First-principles data

With DFT-PBEsol, we obtain for Cs2La4Y2Ge5Se7 (#1) a V/N of 30.5 Å^3/atom.
With HSE06+D3, we obtain for N2H8ThW6S20Br14 (#2) a V/N of 22.1 Å^3/atom.
Calculations on Ca2Hf3N5 (#166) with r2SCAN+rVV10 yield a V/N of 12.6 Å^3/atom.
Calculations on anti-Ruddlesden-Popper Sr4Sb2O (I4/mmm) with r2SCAN+rVV10 yield a V/N of 30.2 Å^3/atom.
With DFT-r2SCAN, we obtain for Nb5VGe5 (#23) a V/N of 16.1 Å^3/atom.
Calculations on Cs3KW2S8 (#15) with HSE06+D3 yield a V/N of 31.9 Å^3/atom.
Calculations on La3ScSb5 (P63/mcm) with r2SCAN+rVV10 yield a V/N of 28.6 Å^3/atom.
Calculations on strontium metasilicate (#194) with DFT-r2SCAN yield a V/N of 11.6 Å^3/atom. In the lab, SrSiO3 (C2/c) shows a volume of 14.92 Å³/atom (293 K, diffraction).
Calculations on Ba3SiTe5 (#130) with DFT-r2SCAN yield a V/N of 38.0 Å^3/atom.
Calculations on silver sulfide (#19) with DFT-HSE06 yield a V/N of 18.5 Å^3/atom. In experiments on Ag2S (P21/c), the volume is 18.93 Å³/atom (diffraction).
Calculations on NbRh3 (#194) with DFT-r2SCAN yield a V/N of 14.4 Å^3/atom. As measured, NbRh3 (Pm-3m) has a volume of 14.43 Å³/atom (diffraction).
With DFT-r2SCAN, we obtain for Ru2Ga2Al (#139) a V/N of 13.7 Å^3/atom.
With r2SCAN+rVV10, we obtain for Bi2OF4 (Cmcm) a V/N of 14.6 Å^3/atom.
Calculations on Zn2SnSiAs4 (I-4) with r2SCAN+rVV10 yield a V/N of 23.1 Å^3/atom.
With r2SCAN+rVV10, we obtain for IrOsSbTeS2 (#4) a V/N of 18.4 Å^3/atom.
With DFT-r2SCAN, we obtain for Ag3TaTe4 (#6) (non-spin-polarized) a V/N of 26.7 Å^3/atom.